According to HSE06, cubic NbCoNiAl (F-43m) has a total magnetic moment per atom of 0.6 μ_B/atom.
According to HSE06, monoclinic CsC2O2 (C2/m) (under uniaxial strain of +2.4% in the [010] direction) has a computed lowest direct band-gap energy E_dir of 4.353 eV.
According to r2SCAN, monoclinic Au2AsPO8 (C2) (under uniaxial strain of +1.2% in the [010] direction) has an εs of 6.
According to WC, tetragonal CaAgGa3 (I-4m2) has an E_f of -0.4 eV atom⁻¹.
At the PBEsol level, cubic Ca2CdH6 (Fm-3m) shows a computed bandgap energy of 0.3 eV.
At the HSE06 level, tetragonal Ca2ScAg3 (P4/mmm) shows an E_f of -0.3 eV atom⁻¹.
According to PBEsol, monoclinic Bi2InTeSe3Cl (Cm) has a bulk elastic modulus of 26 GPa.
At the HSEsol level, monoclinic Ca2MoO5 (C2) (at a pressure of 6 GPa) shows a cell volume per atom of 14 Å^3/atom.
At the PBEsol level, cubic ZrNi4Cu (F-43m) (remark: doubtful) shows an electron-phonon coupling strength λ of 0.173.
At the OFR2 level, TaMoIr10 (C2/m) shows a density of electronic states g(E) within roughly 0.4 eV on either side of the Fermi level of 0.675 states/eV per atom.
According to PBEsol, Cs3SbTe3 (R3m) (remark: without LO-TO splitting) has a maximum zone-center phonon frequency (no LO-TO splitting) of 166 1/cm.
According to r2SCAN+SOC, tetragonal Hf2PdSb3 (P-4m2) has a cell volume per atom of 22 Å^3/atom.
According to r2SCAN, La6Sb2Se3S (C2) has a density of 6.154 g cm⁻³, a mean NN distance of 3.058 Å, a unit-cell parameter a of 7.652 Å, a unit-cell parameter b of 13.16 Å, a cell length c of 7.656 Å and an angle between the a and c axes of the conventional cell of 109.6 degrees.
According to PET-OMat-S (machine-learned potential), orthorhombic Nb3Mo3AgAl (Pmm2) has a G_VRH of 50.14 GPa, a VRH Young's modulus of 136.8 GPa, a Poisson's ratio (Hill) of 0.364, a polycrystalline longitudinal elastic wave velocity vl of 5.210 km/s, a transverse elastic wave velocity in the polycrystal of 2.408 km/s and an elastic Debye temperature θD of 315.1 K.
At the r2SCAN level, rhombohedral In5N2P2As (R3m) (+0.8% equibiaxial strain in (0001)) shows a cell volume per atom of 22 Å^3/atom.
According to r2SCAN+SOC, rhombohedral Lu3InC6N12 (R3) has an E_f of -0.7 eV atom⁻¹.
According to HSE06, cubic HfAuCu4 (F-43m) (+1% equibiaxial strain in (001)) has a density of electronic states g(E) within roughly 0.2 eV on either side of the Fermi level of 0.388 states/eV per atom, an energy difference ΔE with respect to the unstrained lattice of 2.160 meV/atom and a mean in-plane stress (negative in compression) of 2.474 GPa.
At the r2SCAN level, tetragonal Ba2SrRuO6 (I4/m) (remark: not the ground state) shows a frequency of the lowest Γ-point optical mode (negative values denote imaginary frequencies) of 42.08 1/cm.
According to PBEsol+DMFT, NiAs-type NbS (P63/mmc) (NiAs-type before relaxation) has a maximum long-time d-shell magnetic moment in the paramagnetic phase of 0.118 μB, a max. d-shell μ_inst of 1.687 μB and a mass enhancement m*/m of 1.111.
At the HSE06 level, cubic Mg2PbO4 (Fd-3m) shows an E_f of -1.9 eV atom⁻¹.
According to PET-OMat-S (machine-learned potential), orthorhombic Hf2ZrCo3Ni3Ga3 (Imm2) has a bulk elastic modulus of 155 GPa.
According to PBEsol, orthorhombic VCrPt4 (Pmmm) has a cell volume per atom of 14 Å^3/atom.
At the r2SCAN level, trigonal Hf4Al2CF (P-3m1) shows a density of 9.983 g cm⁻³, a mean NN distance of 2.508 Å, a unit-cell parameter a of 3.169 Å and a cell length c of 15.28 Å.
According to r2SCAN, orthorhombic W3Ru (Immm) has a cell volume per atom of 15 Å^3/atom.
According to vdW-DF-cx, trigonal TiHfAu (P-3m1) (in the unit cell of TiNbAu) has a density of electronic states g(E) within roughly 0.2 eV on either side of the Fermi level of 1.078 states/eV per atom.
According to HSE06+BSE, rhombohedral CsAcSe2 (R-3m) has a 589 nm refractive index with excitonic contributions included of 2.473.
According to rVV10, hexagonal InGaSSe (P63mc) (applied [1-100]–[0001] shear of +2.25%) has a frequency of the lowest Γ-point optical mode (negative values denote imaginary frequencies) of 16.52 1/cm.
As measured, In5P3As2 (alloy, F-43m) has a band gap of 0.93 eV (film, 4 K, photoluminescence). At the PBE0 level, In5P3As2 (I-4m2) shows a computed lowest direct band-gap energy E_dir of 1.355 eV.
At the PBEsol level, cubic LuNi4Al (F-43m) shows a cell volume per atom of 13 Å^3/atom.
At the optPBE-vdW level, trigonal Sr2CN2F2 (P-3m1) (under uniaxial strain of -0.5% in the [1-100] direction) shows a computed bandgap energy of 3.6 eV.
At the MACE-MPA-0 (machine-learned potential) level, SrCa5Te6 (C2/m) shows a G_VRH of 23.43 GPa, a VRH Young's modulus of 57.12 GPa, a Poisson's ratio (Hill) of 0.219, a polycrystalline longitudinal elastic wave velocity vl of 3.876 km/s, a transverse elastic wave velocity in the polycrystal of 2.325 km/s and an elastic Debye temperature θD of 237.2 K.
Measurements on BN (hexagonal (layered), P63/mmc) find a smallest direct gap of 6.42 eV (film, 300 K, photocurrent excitation spectroscopy). According to GFN1-xTB (tight binding), hexagonal BN (under uniaxial strain of +1% in the [11-20] direction) has a computed lowest direct band-gap energy E_dir of 4.003 eV.